Pb3MgHg2Te6 in Cmmm, #65, at 4 GPa / r2SCAN meta-GGA / unit-cell edge length a: 6.193 Å / unit-cell parameter b: 18.24 Å / unit cell dimension c: 6.203 Å / calculated density: 8.594 g/cm³ / mean nearest-neighbour distance: 2.984 Å / minimum first-shell coordination distance d_min of Te: 2.839 Å
MgV2O2F8 in C2/m, #12 / HSE06+D3 / unit-cell edge length a: 8.524 Å / unit-cell parameter b: 6.410 Å / unit cell dimension c: 7.630 Å / calculated density: 2.769 g/cm³ / mean nearest-neighbour distance: 1.750 Å / angle between the a and c axes of the conventional cell: 116.8 °
beta-PbO, at 3 GPa / r2SCAN+rVV10 / unit-cell edge length a: 5.686 Å / unit-cell parameter b: 5.303 Å / unit cell dimension c: 4.701 Å / calculated density: 10.46 g/cm³ / mean nearest-neighbour distance: 2.229 Å / minimum first-shell coordination distance d_min of Pb: 2.229 Å; vs experimental value: PbO (orthorhombic beta, Pbcm): a = 5.893, b = 5.49, c = 4.753 Å (powder, 295 K, Pbcm setting, neutron diffraction, on the paper's own axes); PbO (yellow, Pbcm) at ambient pressure: density = 9640 kg/m³ (298 K)
C14H24Ge2 in C2/m, #12, at 1 GPa / HSE06+D3 / unit-cell edge length a: 13.71 Å / unit-cell parameter b: 10.35 Å / unit cell dimension c: 5.472 Å / calculated density: 1.514 g/cm³ / mean nearest-neighbour distance: 1.134 Å / minimum first-shell coordination distance d_min of H: 1.081 Å
AuBiTe in C2/c / r2SCAN meta-GGA / unit-cell edge length a: 12.29 Å / unit-cell parameter b: 4.686 Å / unit cell dimension c: 12.83 Å / calculated density: 10.01 g/cm³ / mean nearest-neighbour distance: 2.769 Å / angle between the a and c axes of the conventional cell: 106.6 °
Ge2BiO3 in C2/m, #12 / r2SCAN+rVV10 / unit-cell edge length a: 10.26 Å / unit-cell parameter b: 8.168 Å / unit cell dimension c: 5.493 Å / calculated density: 6.622 g/cm³ / mean nearest-neighbour distance: 1.960 Å / angle between the a and c axes of the conventional cell: 118.8 °
BiGaO3 in P4mm / HSE06+D3 / unit-cell edge length a: 3.655 Å / unit cell dimension c: 4.758 Å / calculated density: 8.535 g/cm³ / mean nearest-neighbour distance: 1.966 Å
In2F3 in C2/m, #12, +1.5% equibiaxial strain in (001) / HSE06 hybrid DFT / unit-cell edge length a: 15.92 Å / unit-cell parameter b: 4.377 Å / unit cell dimension c: 5.916 Å / calculated density: 5.024 g/cm³ / mean nearest-neighbour distance: 2.222 Å / minimum first-shell coordination distance d_min of F: 2.138 Å
Ru5NiSi6 in C2/m, #12, -2% uniaxial deformation along [010] / r2SCAN meta-GGA / unit-cell edge length a: 12.39 Å / unit-cell parameter b: 4.033 Å / unit cell dimension c: 7.147 Å / calculated density: 8.312 g/cm³ / mean nearest-neighbour distance: 2.474 Å / minimum first-shell coordination distance d_min of Ni: 2.460 Å
CuO in P42/mmc, #131, +0.75% equibiaxial strain in (110) / r2SCAN meta-GGA / unit-cell edge length a: 2.890 Å / unit cell dimension c: 5.174 Å / calculated density: 6.116 g/cm³ / mean nearest-neighbour distance: 1.939 Å / minimum first-shell coordination distance d_min of Cu: 1.939 Å / largest Cu–ligand distance in the first coordination shell: 1.939 Å; vs experimental value: unstrained CuO (tenorite, C2/c): density = 6.5 g/cm³ (mineral specific gravity)
C20H16Br4FeS8Se8 in P-1, #2 / r2SCAN+D3(BJ) / unit-cell edge length a: 6.662 Å / unit-cell parameter b: 8.124 Å / unit cell dimension c: 33.20 Å / calculated density: 2.819 g/cm³ / mean nearest-neighbour distance: 1.460 Å / minimum first-shell coordination distance d_min of Fe: 2.343 Å
Sc4Ir2Zn in R-3m, #166 / r2SCAN meta-GGA / unit-cell edge length a: 4.586 Å / unit cell dimension c: 21.98 Å / calculated density: 7.834 g/cm³ / mean nearest-neighbour distance: 2.742 Å